DFT results

| formula | space group | system | theory | remark | result | experimental value |
|---|---|---|---|---|---|---|
| CsRbLi2Br2Cl2 | #38 | - | DFT-PBEsol | - | electron band mass 0.41 m0 | - |
| CrMn2Ni | #123 | -0.75% uniaxial strain along [100] | PET-OMat-S (machine-learned potential) | - | minimum optical phonon frequency ω_min at the Γ point (imaginary modes negative) 163.9 cm-1 | - |
| manganese germanium nitride (MnGeN2) | #194 | - | DFT-r2SCAN | - | single-crystal elastic constant C13 111.5 GPa; single-crystal elastic constant C33 596.1 GPa; single-crystal elastic constant C44 122.7 GPa; maximum site-projected spin moment 2.694 μB; VRH Poisson's ratio 0.239; polycrystalline longitudinal sound velocity 7.672 km/s | MnGeN2 (phase not stated): ordered moment = 4.8 μB (for Mn, 4.2 K) |
| Ga2SnI6 | #146 | - | HSE06+D3 | - | cell volume per atom 43 A^3/atom | - |
| SrAu2Sn2 | #11 | - | DFT-PBEsol | - | N(E) within ~0.2 eV of E_F 0.441 states/eV per atom | - |
| SrRu2GeAs | #107 | +2% biaxial strain in the (001) plane | DFT-HSE06 | - | cell volume per atom 19 A^3/atom | - |
| InGa2Al3As6 | #156 | +3% biaxial strain in the (0001) plane | DFT-PBEsol | - | cell volume per atom 25 A^3/atom | - |
| YInGaAlP4 | Pm | - | optPBE-vdW | - | electron band mass 0.16 m0 | - |
| 2H-SiGe | - | - | GFN1-xTB (tight binding) | without LO-TO splitting | top zone-centre optical mode 333 cm-1 | Si0.5Ge0.5 (diamond-type random alloy, Fd-3m): highest zone-centre phonon = 490 cm⁻¹ (film, 300 K, Raman scattering) |
| tribarium silicate (Ba3SiO5) | #215 | - | DFT-PBEsol | - | minimum optical phonon frequency ω_min at the Γ point (imaginary modes negative) 43.08 cm-1; direction-averaged optical dielectric constant 3.604; n_∞ (orientational average) 1.899; n_e − n_o 0.000 | - |
| ZrIrCoAl | #216 | +2.4% biaxial strain in the (001) plane | BEEF-vdW | - | minimum optical phonon frequency ω_min at the Γ point (imaginary modes negative) 147.7 cm-1 | - |
| VAuGa2 | #123 | - | DFT-r2SCAN | - | cell volume per atom 15 A^3/atom | - |
| Au10CoNi | I4/mmm | - | AM05 | not the ground state | N(E) within ~0.4 eV of E_F 0.694 states/eV per atom; spin polarization P close to the Fermi level -51.06 %; maximum site-projected spin moment 1.792 μB | - |
| Ti2PtPdCu2Al2 | P-4m2 | - | DFT-PBEsol | - | cell volume per atom 14 A^3/atom | - |
| NiCu3Al4 | #123 | - | r²SCAN+rVV10 | - | E_f -0.3 eV atom⁻¹ | - |
| Y2CN2O2 | #164 | +4.5% shear strain between [11-20] and [1-100] | DFT-r2SCAN | - | ε(0) 11 | - |
| V3MoSe2Te6 | P3m1 | - | r²SCAN+rVV10 | - | E_f -0.5 eV atom⁻¹ | - |
| HgBe2ZnS2Se2 | #35 | - | DFT-PBEsol | - | ε(0) 11 | - |
| Hf3NiN | #63 | - | DFT-HSE06 | without LO-TO splitting | top zone-centre optical mode 520 cm-1 | - |
| β-beryllium oxide | - | +2% uniaxial strain along [110], other dimensions held | DFT (LDA) | without LO-TO splitting | top zone-centre optical mode 978 cm-1 | unstrained BeO (bromellite, P63mc): highest zone-centre phonon = 1097 cm⁻¹ (Raman) |
| Ti3Zn2Cd | Cmmm | - | DFT-HSE06 | - | calculated E_gap 0.0 eV | - |
| Ti2BTe | #166 | - | DFT-r2SCAN | - | cell volume per atom 16 A^3/atom | - |
| Ga3AlAs2Sb2 | #25 | -0.8% biaxial strain in the (100) plane | MACE-MPA-0+D3(BJ) (machine-learned potential) | - | strain energy per atom 1.218 meV atom⁻¹; average in-plane normal stress (+ tensile, − compressive) -0.961 GPa | - |
| Cu2ThSb2 | #164 | - | DFT-r2SCAN | without LO-TO splitting | top zone-centre optical mode 200 cm-1 | - |
| CsF2 | #139 | - | HISS | - | calculated E_gap 0.0 eV | - |
| Fe7Ga | #139 | - | PBEsol+SOC | - | N(E) within ~0.2 eV of E_F 0.752 states/eV per atom; maximum site-projected spin moment 2.397 μB; largest orbital moment magnitude on any atom 0.058 μB | - |
| Sr3CuAg2As3 | #155 | at 2 GPa | DFT-HSE06 | - | minimum optical phonon frequency ω_min at the Γ point (imaginary modes negative) 69.76 cm-1 | - |
| Mg2SiO4 | Cmc21 | -1.2% biaxial strain in the (001) plane | rigid-ion Morse (force field) | - | cell volume per atom 9 A^3/atom | unstrained Mg2SiO4 (Pnma): volume = 10.37 Å³/atom (diffraction) |
| Ge3Si4 | #166 | - | DFT-r2SCAN | - | E_f 0.0 eV atom⁻¹ | - |
| Bi4Se3O4 | Amm2 | -3.6% biaxial strain in the (010) plane, other dimensions held | DFT-r2SCAN | - | minimum optical phonon frequency ω_min at the Γ point (imaginary modes negative) 35.86 cm-1 | - |
| WMo2Se2Te4 | #156 | -1% biaxial strain in the (0001) plane | r²SCAN+rVV10+SOC | - | strain energy per atom 2.737 meV atom⁻¹; average in-plane normal stress (+ tensile, − compressive) -1.810 GPa | - |
| Hf3ScN | #63 | - | r²SCAN+SOC | - | N(E) within ~0.4 eV of E_F 0.625 states/eV per atom | - |